Computed values

Within r²SCAN, germania (P2_1/c) is found to have a shortest distance from Ge to another atom of 1.741 Å.
FePtRhGe (F-43m) was studied in HSE, where its density of states within about 0.2 eV of the Fermi level equals 0.726 states/eV per atom, its spin polarisation near the Fermi level equals -43.04 % and its largest spin moment on one atom equals 3.566 μB.
Zr3ZnN (Pm-3m) (on the lattice of Ti3ZnN) was studied in HSE, where its theoretical band gap equals 0.0 eV.
Cs1 N4 Rb1 V2 (F-43m) (+2% uniaxial strain along [110]) was studied in PET-OMAD-S (machine-learned potential), where its volume equals 18 Å³/atom.
As1 Bi3 K1 Rb3 Sr4 (I4mm) was studied in GGA-PBEsol (remark: doubtful), where its mean electronic relative permittivity equals 6.931 and its long-wavelength refractive index (mean over directions) equals 2.633.
orthorhombic ruthenium diboride (+1% biaxial strain in the (010) plane, other dimensions held) was studied in r²SCAN, where its mean distance to the nearest neighbour equals 1.939 Å, its shortest distance from Ru to its first shell of neighbours equals 2.169 Å and its longest distance from Ru to its first shell of neighbours equals 2.300 Å.
Fr2AsOCl5 (I4mm) was studied in r²SCAN (remark: doubtful: two programs disagree under PBEsol), where its electron effective mass equals 0.86 m_e.
Cl2 Cs1 (I4/mmm) (-1.5% uniaxial strain along [100]) was studied in optB88-vdW, where its energy relative to the unstrained cell equals 0.358 meV/atom and its uniaxial stress, positive in tension equals -0.202 GPa.
Within GGA-PBEsol, Sr2PtSe (P4/mmm) is found to have a shear modulus (Hill average) of 25.18 GPa, a Young's modulus (Hill average) of 64.16 GPa, an elastic constant C11 of 78.73 GPa, an elastic constant C12 of 47.39 GPa and an elastic constant C13 of 16.12 GPa.
Within TPSS, Mo1 Pt2 (I4/mmm) is found to have a theoretical band gap of 0.0 eV.
CsZnSb (F-43m) was studied in HSE, where its formation energy equals 0.1 eV/atom.
Within HSE, Cd1 Se6 Zn5 (P3m1) is found to have a theoretical band gap of 2.0 eV. In experiments on Cd1 Se6 Zn5 (alloy, F-43m), the band gap is 2.43 eV (295 K, free-exciton photoluminescence).
CoMoN2 (P63/mmc) was studied in SevenNet-0 (machine-learned potential), where its formation energy equals -0.1 eV/atom.
BeCdSe2 (Cm) (at 1.5 GPa) was studied in HSE12, where its theoretical smallest direct gap equals 2.840 eV.
Within HSE, Pb1 Rb2 S3 Se1 Th1 (Pm) is found to have a formation energy of -1.5 eV/atom.
Cd1 Hg1 Se4 Zn2 (P-42m) was studied in r2SCANh, where its theoretical smallest direct gap equals 1.309 eV.
In1 Lu1 O6 Zn3 (R3m) was studied in r2SCAN+D3(BJ)-ATM, where its theoretical band gap equals 1.6 eV.
Ag2 Cd1 Ge1 Se3 Te1 (Cm) was studied in GGA-PBEsol, where its bulk modulus equals 51 GPa.
Within r²SCAN, C1 Ge3 Sn6 (R3m) (at 1.5 GPa) (remark: without LO-TO splitting) is found to have a highest zone-center phonon of 542 cm-1.
Within LDA+SOC, MgCeSn (I4/mmm) (+3% biaxial strain in the (100) plane, other dimensions held) is found to have a density of states within about 0.2 eV of the Fermi level of 3.555 states/eV per atom, a largest spin moment on one atom of 0.721 μB and a largest orbital moment on one atom, in size of 0.943 μB. As measured, unstrained MgCeSn (Pnma) has an ordered moment of 1.45 μB (for Ce, 2 K, neutron powder diffraction).
Ge2 Si1 Sn1 (P3m1) was studied in PBEsol+SOC, where its density of states within about 0.2 eV of the Fermi level equals 0.105 states/eV per atom.
As1 B4 P1 Sb2 (Amm2) was studied in r²SCAN, where its density equals 5.349 g/cm³, its mean distance to the nearest neighbour equals 2.088 Å, its lattice constant a equals 3.496 Å, its lattice constant b equals 6.993 Å, its lattice constant c equals 9.972 Å and its mean distance from the B site to its 4 nearest neighbours equals 2.150 Å.
Be1 Ge1 Na2 S1 Se3 (P1) (-0.75% biaxial strain in the (001) plane) was studied in r²SCAN, where its lowest optical phonon at the zone centre (negative if imaginary) equals 68.66 cm⁻¹, its mean electronic relative permittivity equals 5.067 and its long-wavelength refractive index (mean over directions) equals 2.251.
Al2 As4 B1 Ga1 (R3m) was studied in WC, where its theoretical smallest direct gap equals 0.349 eV.